DFT results

## rhombohedral CsLuS$_2$ (R-3m)
HSE06@PBE results
theoretical energy band gap: 3.1 eV

## half-Heusler YNiBi
PET-OMat-S (machine-learned potential) results
incompressibility: 81 GPa

## monoclinic InAl$_3$S$_6$ (Cm)
MACE-MPA-0 (machine-learned potential) results
average volume per atom: 21 Å^3/atom

## tetragonal CuH$_2$N (I-4), pressure: 2 GPa
optB88-vdW results
m$_h$* (harmonic average over directions): 2.519 m₀

## monoclinic Nb$_4$TaVC$_2$N$_4$ (Cm), uniaxial strain ∥ [100]: +2%
r2SCAN results
largest Ta–ligand distance in the first coordination shell: 2.221 Å
average Poisson strain: -0.474 %

## BiSbSe$_3$, sheet
PBE0@PBE results
EA: 4.5 eV

## tetragonal TiSi$_5$N$_8$ (I-4)
PET-OMat-S+D3(BJ) (machine-learned potential) results
lowest q = 0 optical phonon frequency ν$_{opt}$ (minus sign if imaginary): 129.5 cm-1

## platinum dioxide (PtO$_2$), sheet, biaxial strain ε$_∥$ = +0.8%
HSE06@PBE results
EA: 4.9 eV

## trigonal GaAlN$_2$ (P3m1)
PBE results
remark: without LO-TO splitting
maximum zone-center phonon frequency (no LO-TO splitting): 684 cm-1

## Sn6SiO8 (P63mc), +1% uniaxial strain along [0001], other dimensions held
PBE results
average nearest-neighbor distance: 1.959 Å
minimum first-shell coordination distance d$_{min}$ of Sn: 2.093 Å
largest Sn–ligand distance in the first coordination shell: 2.114 Å

## LaMnZn2 (P4/mmm)
PBE results
total magnetic moment per atom: 0.8 Bohr magnetons per atom

## MoWSSe3 (P3m1)
B3LYP results
theoretical energy band gap: 1.7 eV

## Zintl phase sodium thallide, (110) in-plane biaxial strain of +1%
PBE results
average volume per atom: 29 Å^3/atom
experimental value: unstrained NaTl (Fd-3m): volume 26.19 Å³/atom (diffraction)

## hexagonal MgCo$_6$Ge$_6$ (P6/mmm), (10-10) in-plane biaxial strain of +1%
PBE results
average volume per atom: 13 Å^3/atom
experimental value: unstrained MgCo6Ge6 (P6/mmm): volume 13.27 Å³/atom (diffraction)

## monoclinic NbWV$_2$O$_8$ (P2/m), uniaxial strain ∥ [100]: +2%
PBE results
theoretical energy band gap: 0.0 eV

## orthorhombic Pt$_3$GeSi (Cmcm), (001) in-plane biaxial strain of -2%
r2SCAN results
largest Ge–ligand distance in the first coordination shell: 2.603 Å
ε$_⊥$ (normal to the (001) plane): 2.522 %